DFT results

At the DFT (PBEsol) level, Bi2SrO4 (C2/m, #12) shows a frequency of the lowest Γ-point optical mode (negative values denote imaginary frequencies) of 61.82 cm-1, a direction-averaged optical dielectric constant of 4.855 and an orientationally averaged refractive index in the long-wavelength limit of 2.203.
According to DFT (PBEsol), SbGa2Al2N5 (R3m, #160) (remark: without LO-TO splitting) has a highest phonon wavenumber at q = 0 (without LO–TO splitting) of 736 cm-1.
At the B3PW91 level, ordered In0.5Al0.5Sb (R3m, #160) ((0001) plane strained biaxially by -0.75%) shows a computed E_g of 1.39 eV.
At the PET-MAD-S 1.6+D3(BJ) (machine-learned potential) level, RhInF6 (R-3, #148) shows a C44 of 46.34 GPa, a ν (Hill average) of 0.266, a longitudinal sound velocity v_l (polycrystalline) of 4.030 km/s, a polycrystalline shear wave velocity of 2.276 km/s and a θ_D from elastic constants of 323.4 K.
At the DFT (PBEsol) level, Sc4B2SbTe (P-6m2) shows a volumetric mass density of 4.944 g/cm^3, an avg. NN distance r_NN of 2.570 Å, a lattice parameter a of 3.520 Å, a unit-cell parameter c of 14.11 Å and a mean distance d_avg of the 6 nearest atoms from the B site of 2.429 Å.
At the DFT (PBEsol) level, Mg4PbTe3Se2 (C2/m, #12) shows a bulk modulus K of 53 GPa.
According to DFT (LDA), Cd2SnK2Te4 (C2/m, #12) has an average volume per atom of 32.2 Å3/atom.
At the DFT (r2SCAN) level, Al7P4Sb2As (P1, #1) shows a volumetric mass density of 3.240 g/cm^3, an avg. NN distance r_NN of 2.422 Å, a lattice parameter a of 6.968 Å, a cell parameter along the b axis of 6.979 Å, a unit-cell parameter c of 6.981 Å and an average bond length from Sb to its 4 closest atoms of 2.627 Å.
According to DFT (r2SCAN), LiAuAl2S4 (I-4) has a frequency of the lowest Γ-point optical mode (negative values denote imaginary frequencies) of 18.75 cm-1, a direction-averaged optical dielectric constant of 5.269, an orientationally averaged refractive index in the long-wavelength limit of 2.295 and a Δn (n_e − n_o) of -0.074.
At the hybrid DFT (HSE06) level, NbAlO4 (Pnc2, #30) (+2.4% uniaxial deformation along [100], cell otherwise fixed) shows a computed lowest direct bandgap of 4.902 eV, an energy difference ΔE with respect to the unstrained lattice of 7.217 meV/atom and a longitudinal stress in uniaxial tension (+) or compression (−) of 9.481 GPa.
According to DFT (PBEsol), NiPtIrTa (I-4m2, #119) has a formation energy from the elements of -0.58 eV/atom.
According to hybrid DFT (HSE06), ordered Ga0.75Al0.25N (R3m, #160) (uniaxial strain ∥ [11-20]: -1.6%) has an average strain perpendicular to the loading direction of 0.387 %.
According to PET-OMat-S (machine-learned potential), ordered Ga0.5Al0.5N (R3m, #160) (remark: without LO-TO splitting) has a highest phonon wavenumber at q = 0 (without LO–TO splitting) of 769 cm-1.
At the r2SCANh level, Sn2F3Br (Cmcm, #63) shows a computed lowest direct bandgap of 3.487 eV.
At the DFT (LDA) level, CdCaBaS3 (Cmcm, #63) (remark: doubtful: it includes the strain energy of another functional's geometry) shows a formation energy from the elements of -1.71 eV/atom.
In the lab, unstrained PbTe (rock salt, Fm-3m) shows a band gap of 0.19 eV (4 K, earlier experiment). According to revTPSS, PbTe (P63/mmc, #194) ((11-20) plane strained biaxially by -1.2%) has a computed E_g of 0.00 eV.
At the DFT (LDA) level, ordered Mg0.5Zn0.5O (R-3m, #166) (remark: doubtful: it includes the strain energy of another functional's geometry) shows an energy difference ΔE with respect to the P4/mmm phase of 5.47 meV/atom.
According to DFT (r2SCAN), VNi (P2/m) (on the lattice of VRh) has an avg. NN distance r_NN of 2.531 Å and an average Ni-site bond length (first coordination sphere) of 2.700 Å.
According to DFT (r2SCAN), Ti3Rh2CoAl3 (P-62m) (remark: without LO-TO splitting) has a highest phonon wavenumber at q = 0 (without LO–TO splitting) of 375 cm-1.
According to TM, PtHfS2Se2 (C2/m, #12) (remark: doubtful: the gap is so narrow that the bands may be inverted) has a hole effective mass (harmonic mean over directions) of 0.430 m₀.
According to r2SCAN+D3(BJ), ordered InSe0.75S0.25 (R3m, #160) (remark: without LO-TO splitting) has a highest phonon wavenumber at q = 0 (without LO–TO splitting) of 267 cm-1.
At the G0W0+BSE level, ZnH4O2Br2 (C2/m, #12) shows a n_BSE(589 nm) of 1.835.
At the DFT (LDA) level, Ga5IrTa (P4/mmm, #123) (fixed ZrIrGa5 cell) shows an electronic density of states near the Fermi level (within about 0.2 eV) of 0.408 states/eV per atom.
In the lab, BiTeI (P3m1) shows a formation enthalpy of -82.58 kJ/mol (298 K, EMF data of Aliev and Babanly 2008). According to MS-PBEl, BiTeI (C2/m, #12) (remark: doubtful: it includes the strain energy of another functional's geometry) has a formation energy from the elements of -0.29 eV/atom.
According to HISS, PbRuTeO6 (P312) (+2% biaxial strain in the (0001) plane, other dimensions held) has a maximum local spin moment of 1.403 μ_B, an energy difference ΔE with respect to the unstrained lattice of 13.24 meV/atom and a mean biaxial stress (tension positive) of 7.247 GPa.
According to DFT (r2SCAN), WVHf2 (Fm-3m, #225) has a volumetric mass density of 13.29 g/cm^3.
According to SG4, Bi3Sn2Zn2As (C2, #5) has an average volume per atom of 31.4 Å3/atom.
At the r2SCAN+rVV10 level, FeF4 (Cmmm) (-0.75% uniaxial strain along [100]) (remark: not the ground state) shows a net magnetic moment μ of 0.00 μB/atom.
At the DFT (LDA) level, ZrCaP2O8 (P-3m1, #164) shows a bulk modulus K of 99 GPa.
According to DFT (r2SCAN), Zn2Au4HfMg (P4/mmm, #123) has a volumetric mass density of 13.62 g/cm^3, an avg. NN distance r_NN of 2.807 Å, a lattice parameter a of 4.560 Å, a unit-cell parameter c of 6.575 Å and a mean distance d_avg of the 8 nearest atoms from the Au site of 2.811 Å.
At the hybrid DFT (HSE06) level, AuPd3 (I4/mmm, #139) (at 8 GPa) shows a frequency of the lowest Γ-point optical mode (negative values denote imaginary frequencies) of 129.9 cm-1.
At the HISS level, ZnRh2Ta (P4/mmm, #123) shows a frequency of the lowest Γ-point optical mode (negative values denote imaginary frequencies) of 87.01 cm-1.